Calculated properties

W2Ta2Se5Te3 (#156), (0001)-plane biaxial strain: -0.75%; DFT-r2SCAN; calculated band gap 0.00 eV
Zr2PbBaO6 (#25); HSE06@PBE; calculated band gap 4.83 eV
BiSb3Se2Te4 (#44); BLYP; calculated band gap 0.00 eV
HfRuN2 (P3m1); DFT (LDA); calculated band gap 0.00 eV
SnGe3Se4 (Pm), +0.75% uniaxial strain along [010]; HSE06@PBE; calculated band gap 1.09 eV
MoS2, sheet, strained +1.2% along both in-plane axes; DFT-r2SCAN; calculated band gap 1.41 eV
NiSbTe4 (P2/m), -0.8% uniaxial strain along [100]; DFT (LDA); calculated band gap 0.00 eV
CuIn4 (C2/m), at 6 GPa; PW91; calculated band gap 0.00 eV
BaNiHfO4 (I4mm); DFT (LDA); calculated band gap 0.00 eV
AuNaBr2 (#166), external pressure of 2 GPa; GW (G₀W₀@PBE); calculated band gap 2.10 eV
AlGaLi2O4 (#12), (001)-plane biaxial strain: -1%; PBE0@PBE; calculated band gap 7.06 eV
NiO (#166); DFT (LDA); calculated band gap 0.60 eV [experimental value: band gap = 4.0 eV (powder, O K-edge x-ray emission and absorption)]
ordered Sn0.25Si0.75C (#156), (0001)-plane biaxial strain: +1.5%; PBE+D3(BJ); calculated band gap 1.30 eV
Al3Ga2Sc3N8 (#6); DFT-r2SCAN; calculated band gap 3.28 eV
GaMn3N (#221); WC; calculated band gap 0.00 eV
PtHfS4 (#10), (100)-plane biaxial strain: -2.4%; PBE0@PBE; calculated band gap 1.76 eV
Bi2AgS3Br (#11), +2.4% [100] uniaxial strain; DFT-HSE06; calculated band gap 1.30 eV
Ni2NbZr (#6), -3.6% [010] uniaxial strain; DFT-PBEsol; calculated band gap 0.00 eV
wurtzite InP (P63mc); RPBE; calculated band gap 0.85 eV [experimental value: InP (P63mc): band gap = 1.42 eV (nanostructure, 300 K, photoluminescence)]
GaCuBaP2 (#119), under +1.12% shear between [100] and [001]; DFT-PBE; calculated band gap 0.00 eV
cubic BiLi3; rVV10; calculated band gap 0.40 eV [experimental value: band gap = 0.7 eV (thermal gap)]
Sn4Rh6YLa (#191); DFT-r2SCAN; calculated band gap 0.00 eV
GeSb2Te4, sheet; DFT-r2SCAN; calculated band gap 0.83 eV
Fe2B (#140); LAK; calculated band gap 0.00 eV [experimental value: band gap = 0 eV (a metal, no gap)]